rhombohedral InGaTe3 (space group R32, No. 155) | PBEsol | density of states within about 0.2 eV of the Fermi level: 0.156 states/eV per atom
hexagonal NaNbO2 (space group P-6m2, No. 187) | PBE | energy of formation: -1.66 eV/atom
Zr4Cr2C3N3 (space group P4mm), spins alternating (100) planes | PBE | density: 6.505 g/cm³ | mean distance to the nearest neighbour: 2.134 Å
rhombohedral InSbNi2O6 (space group R3, No. 146), under biaxial strain of -2% in the (0001) plane | MACE-MPA-0 (machine-learned potential) | energy relative to the unstrained cell: 9.426 meV/atom | mean in-plane stress, positive in tension: -6.658 GPa
rhombohedral CuTiO2 (space group R-3m, No. 166) | PET-OMat-S (machine-learned potential) | volume: 11.5 Å³/atom
monoclinic Zr3Ti2N5 (space group C2/m, No. 12) | revPBE (remark: doubtful: it includes the strain energy of another functional's geometry) | energy of formation: -1.75 eV/atom
LaTaO4 (space group P-4m2) | GW (G₀W₀@PBEsol) | theoretical smallest direct gap: 3.950 eV
tetragonal CuAuRe2O8 (space group I-4, No. 82) | PW91 | mean electron mass: 1.00 m_e
monoclinic SnHgSeTe (space group Pm, No. 6) | PBEsol | mean distance from the Hg site to its first shell of neighbours: 2.852 Å
monoclinic zirconium disulfide (ZrS2) (space group P21/c, No. 14) | PBEsol | mean electron mass: 0.55 m_e
α-PbO2-type tin dioxide (space group Pbcn, No. 60) | r2SCAN | bulk modulus: 200 GPa; vs measured: bulk modulus = 199 GPa (powder, X-ray diffraction in a diamond anvil cell)
lonsdaleite germanium | PBE | lattice constant a: 4.056 Å | lattice constant c: 6.690 Å | density: 5.061 g/cm³ | mean distance to the nearest neighbour: 2.488 Å | shortest distance from Ge to its first shell of neighbours: 2.488 Å | longest distance from Ge to its first shell of neighbours: 2.504 Å; vs measured: Ge (P63/mmc): a = 3.986, c = 6.577 Å (nanostructure, synchrotron X-ray diffraction); Ge (diamond cubic, Fd-3m): density = 5.323 g/cm³ (293 K)
double perovskite Cs2AgInF6 (space group Fm-3m), -1.5% uniaxial strain along [001] | r2SCAN | energy relative to the unstrained cell: 0.773 meV/atom | uniaxial stress, positive in tension: -0.786 GPa
anti-NiAs-type niobium nitride, under biaxial strain of -1% in the (11-20) plane | PBE | strain normal to the (11-20) plane: 0.652 %
AlBNP (space group P3m1), +2% biaxial strain in the (0001) plane, other dimensions held | PET-OMat-S (machine-learned potential) | energy relative to the unstrained cell: 11.45 meV/atom | mean in-plane stress, positive in tension: 7.519 GPa
CuAu-type copper indium sulfide, ε_[100] = -1%, uniaxial | PBE (remark: without LO-TO splitting) | top optical phonon: 291 cm-1; vs measured: unstrained CuInS2 (I-42d): highest zone-centre phonon = 328 cm⁻¹ (infrared spectroscopy)
HfSiC2 (space group P3m1), -1.5% biaxial strain in the (11-20) plane, other dimensions held | HSE06 | theoretical band gap: 1.53 eV
LiGaSe2 (space group R3m) | SevenNet-0 (machine-learned potential) | energy of formation: -0.83 eV/atom
trigonal Cd2STe (space group P3m1, No. 156), under biaxial strain of +2% in the (0001) plane | PBEsol | lattice constant a: 4.433 Å | lattice constant c: 7.020 Å | density: 5.343 g/cm³ | mean distance to the nearest neighbour: 2.613 Å | shortest distance from Te to its first shell of neighbours: 2.770 Å | longest distance from Te to its first shell of neighbours: 2.819 Å
cubic Co3Pt3C (space group Fd-3m, No. 227) | PBE | lattice constant a: 11.19 Å
monoclinic manganese phosphorus trisulfide (MnPS3) (space group C2/m, No. 12) | PBE0 | theoretical band gap: 3.39 eV; vs measured: band gap = 2.94 eV (layered MPS3 structure, 5 K, optical)
monoclinic Al4PAs3 (space group Pm, No. 6) | GW (G₀W₀@PBEsol) | theoretical band gap: 2.29 eV
orthorhombic LiFeF3 (space group Cmc21, No. 36), under biaxial strain of +2.4% in the (001) plane | AM05 (remark: doubtful: the gap is so narrow that the bands may be crossed or inverted) | theoretical smallest direct gap: 0.043 eV
rhombohedral In6AlP4As3 (space group R3m, No. 160) | PBEsol | theoretical band gap: 0.17 eV
orthorhombic Sn3GeO8 (space group Cmmm, No. 65), ε_[001] = -1%, uniaxial | PBE | hole mass (harmonic mean over directions): 1.520 m_e | energy relative to the unstrained cell: 1.215 meV/atom | uniaxial stress, positive in tension: -3.284 GPa
trigonal Cu2InAlO4 (space group P-3m1, No. 164) | HSE06 | theoretical band gap: 2.03 eV
TaVN2 (space group P3m1), -3% uniaxial strain along [0001] | PBEsol | density of states within about 0.4 eV of the Fermi level: 0.527 states/eV per atom | uniaxial stress, positive in tension: -21.91 GPa
tetragonal CZTS (Cu2ZnSnS4) (space group I-42m, No. 121), ε_[001] = -1.6%, uniaxial | MACE-MPA-0+D3(BJ) (machine-learned potential) | energy relative to the unstrained cell: 0.607 meV/atom | uniaxial stress, positive in tension: -0.617 GPa
trigonal ZrSSe (space group P3m1, No. 156), ε_[11-20] = -1.2%, uniaxial | HSE06 | theoretical band gap: 0.94 eV; vs measured: unstrained ZrSSe (alloy, P-3m1): band gap = 1.32 eV (optical absorption)
Ba2ZrSnO6 (space group Fm-3m) | PBEsol | mean electron mass: 0.46 m_e
cubic NaBaCeSbO6 (space group F-43m, No. 216) | PBEsol | volume: 14.8 Å³/atom
trigonal Sn3S2Se4 (space group P-3m1, No. 164), 17% unlike-species pairs, P-3m1 ordering | PBE+D3(BJ) | density: 5.563 g/cm³ | mean distance to the nearest neighbour: 2.678 Å | lattice constant a: 3.778 Å | lattice constant c: 17.78 Å